First-principles data

DFT-PBEsol predicts that AlB2-type VB2 (P6/mmm) (at 5 GPa) has a density of electronic states g(E) within roughly 0.2 eV on either side of the Fermi level of 0.381 states/eV per atom, a mean carrier speed at the Fermi energy of 5.175 10⁵ m/s, a G_VRH of 267.8 GPa, an E_Hill of 627.7 GPa, an elastic constant C11 of 744.0 GPa and an elastic constant C12 of 135.8 GPa. Measurements on VB2 (P6/mmm) at ambient pressure find a Young's modulus of 510 GPa. WC predicts that TiPt2Al (P4mm, no. 99) has an atomic volume of 15.6 A^3/atom. DFT-PBE predicts that LaNi2Si2 (I4/mmm, no. 139) has an atomic volume of 16.4 A^3/atom. DFT-PBEsol predicts that Sr2ZnN2 (I4/mmm) (+0.75% biaxial strain in the (001) plane) has a strain along the (001) plane normal of -0.312 %. RPBE predicts that Pt (Fm-3m, no. 225) has a density of electronic states g(E) within roughly 0.2 eV on either side of the Fermi level of 1.766 states/eV per atom, a mean carrier speed at the Fermi energy of 4.354 10⁵ m/s, a direction-averaged ωp of 8.866 eV and a directionally averaged resistivity–mean free path product of 3.454 10⁻¹⁶ Ω m². In the lab, it shows a plasma energy of 5.15 eV (Drude fit by eye to infrared optical constants). DFT (LDA) predicts that KTaO3 (Pm-3m, no. 221) (external pressure of 6 GPa) has an atomic volume of 12.0 A^3/atom. Experimentally, KTaO3 (Pm-3m) at ambient pressure has a volume of 12.69 Å³/atom (298 K, diffraction). DFT-PBEsol predicts that CuAu-type NbIr has a K0 of 284 GPa. In experiments on it, the bulk modulus is 301 GPa (CuAu type). DFT-PBEsol gives anatase (TiO2) a G_VRH of 57.62 GPa, an E_Hill of 157.0 GPa, an elastic constant C11 of 357.6 GPa, an elastic constant C12 of 153.0 GPa, an elastic constant C13 of 148.7 GPa and an elastic constant C33 of 192.4 GPa. When TiO2 (rutile, P42/mnm) is measured, the shear modulus is 113.1 GPa. When TiO2 (tetragonal) is measured, the Young's modulus is 287 GPa (polycrystal, 293 K). PET-MAD-S 1.6 (machine-learned potential) predicts that AlB2N2P (I-4m2) (-2.4% uniaxial strain along [100]) has an E(ε) − E(0) of 6.580 meV per atom and a uniaxial stress σ (positive in tension) of -9.424 GPa. rVV10 predicts that fcc Cu (under biaxial strain of -2.4% in the (001) plane) has a ρ0λ within the basal plane of 6.810 10⁻¹⁶ Ω m², a ρ × λ parallel to the c axis of 6.636 10⁻¹⁶ Ω m², an E(ε) − E(0) of 6.531 meV per atom and a mean in-plane stress σ∥ (positive = tensile) of -3.765 GPa. DFT-PBEsol gives ZnGeN2 (R-3m, no. 166) (under biaxial strain of -2.4% in the (0001) plane) an electron band mass of 0.36 m_e. DFT-HSE06 predicts that AlBP2 (P3m1, no. 156) (uniaxial strain ε = +3% along [1-100]) has a calculated bandgap of 0.98 eV. optB88-vdW gives fcc Ir (under biaxial strain of +1.5% in the (001) plane) an atomic volume of 14.9 A^3/atom. In the lab, unstrained Ir (Fm-3m) shows a volume of 14.15 Å³/atom (diffraction). revPBE predicts that Ag (Fm-3m, no. 225) (under biaxial strain of +1.5% in the (001) plane) (remark: doubtful: the k-mesh, or the interpolation on it, may be too coarse) has an atomic volume of 18.3 A^3/atom. Experiment gives unstrained Ag (Fm-3m) a volume of 16.87 Å³/atom (diffraction). RPBE gives beta-LiAl (Fd-3m) (at 5 GPa) a density of electronic states g(E) within roughly 0.2 eV on either side of the Fermi level of 0.163 states/eV per atom and a mean carrier speed at the Fermi energy of 5.351 10⁵ m/s. RPBE gives NbWMoNi (F-43m, no. 216) a density of electronic states g(E) within roughly 0.2 eV on either side of the Fermi level of 1.210 states/eV per atom and a mean carrier speed at the Fermi energy of 2.641 10⁵ m/s. DFT-PBEsol gives rhombohedral Al4C3 (R-3m, no. 166) (uniaxial strain ε = +2.4% along [0001]) a mean transverse normal strain of -0.274 %. PBE+D3 predicts that rock-salt LiI (under biaxial strain of +0.75% in the (001) plane) has an atomic volume of 26.8 A^3/atom. When unstrained LiI (Fm-3m) is measured, the volume is 27.00 Å³/atom (diffraction). DFT-PBEsol predicts that zinc-blende CdS has an energy difference ΔE with respect to the wurtzite phase of 1.47 meV per atom. PBEsol+D3(BJ) predicts that CaZn5 (P6/mmm, no. 191) has an atomic volume of 16.0 A^3/atom. DFT-PBEsol gives MgZn2SeTe2 (I-4m2, no. 119) an elastic constant C13 of 40.25 GPa, an elastic constant C33 of 68.05 GPa, an elastic constant C44 of 22.88 GPa, a Poisson's ratio νH in the Hill approximation of 0.329, a vL (polycrystal) of 3.880 km/s and a S-wave velocity of the polycrystalline material of 1.957 km/s. DFT-PBEsol predicts that TiRu2 (Cmmm) has a lowest ω_opt(Γ) (< 0 if imaginary) of 105.8 cm^-1. DFT-HSE06 predicts that LaPbTe2 (P4/mmm, no. 123) has a calculated bandgap of 0.00 eV. DFT-PBEsol gives Al3PAs2 (P3m1, no. 156) an electron band mass of 0.32 m_e. DFT (LDA) gives Ni2ZrSi2 (I4/mmm, no. 139) an atomic volume of 13.1 A^3/atom. When it is measured, the volume is 13.61 Å³/atom (diffraction). DFT-r2SCAN predicts that TiC2 (P6/mmm, no. 191) has an atomic volume of 7.9 A^3/atom. WC gives rock-salt LaTe (Fm-3m, no. 225) (external pressure of 4.5 GPa) a density of electronic states g(E) within roughly 0.2 eV on either side of the Fermi level of 0.630 states/eV per atom, a mean carrier speed at the Fermi energy of 6.957 10⁵ m/s, a direction-averaged ωp of 5.246 eV and a directionally averaged resistivity–mean free path product of 13.12 10⁻¹⁶ Ω m². DFT-PBEsol predicts that lucabindiite (KAs4O6Cl) has a lowest ω_opt(Γ) (< 0 if imaginary) of 11.55 cm^-1. PET-OMat-S+D3(BJ) (machine-learned potential) gives Cs2Sb2Al2O7 (P-3m1, no. 164) an atomic volume of 19.7 A^3/atom. PET-MAD-S 1.6 (machine-learned potential) gives TiNb3 (P4/mmm, no. 123) a G_VRH of 12.84 GPa, an E_Hill of 37.14 GPa, an elastic constant C11 of 144.0 GPa, an elastic constant C12 of 106.4 GPa, an elastic constant C13 of 103.0 GPa and an elastic constant C33 of 129.4 GPa. Experimentally, Ti0.25Nb0.75 (alloy, Im-3m) has a Young's modulus of 104 GPa (298 K, dynamic impact). DFT-PBE predicts that HfWC (P3m1, no. 156) has an atomic volume of 14.1 A^3/atom. DFT-PBEsol predicts that rock-salt TiC (Fm-3m, no. 225) (under biaxial strain of -1.2% in the (001) plane) has an atomic volume of 9.7 A^3/atom. When unstrained TiC (Fm-3m) is measured, the volume is 10.13 Å³/atom (diffraction).